## tetragonal Ir3MgNb2 (P4/mmm, no. 123)
PBEsol results
mean atomic volume: 15.4 Å^3/atom

## SnC7 (P-43m)
vdW-DF-cx results
mean atomic volume: 8.1 Å^3/atom

## Pb5SnSe4S2 (P2/m)
r²SCAN results
mean atomic volume: 28.2 Å^3/atom

## rhombohedral Pt3SeTe2 (R32, no. 155)
mBEEF results
mean atomic volume: 20.1 Å^3/atom

## trigonal I2Mg (P3m1, no. 156)
r²SCAN+D3(BJ) results
mean atomic volume: 34.4 Å^3/atom
experiment: I2Mg (P-3m1): volume 34.18 Å³/atom (150 K, diffraction)

## orthorhombic Hg4MgS4Se (Imm2, no. 44)
PBEsol results
mean atomic volume: 25.5 Å^3/atom

## monoclinic Se2Ta (Cm, no. 8)
rev-vdW-DF2 results
mean atomic volume: 21.7 Å^3/atom
experiment: Se2Ta (P63/mmc): volume 21.58 Å³/atom (diffraction)

## B2 RuV (Pm-3m, no. 221)
r²SCAN-L results
mean atomic volume: 13.5 Å^3/atom
experiment: volume 13.37 Å³/atom (diffraction)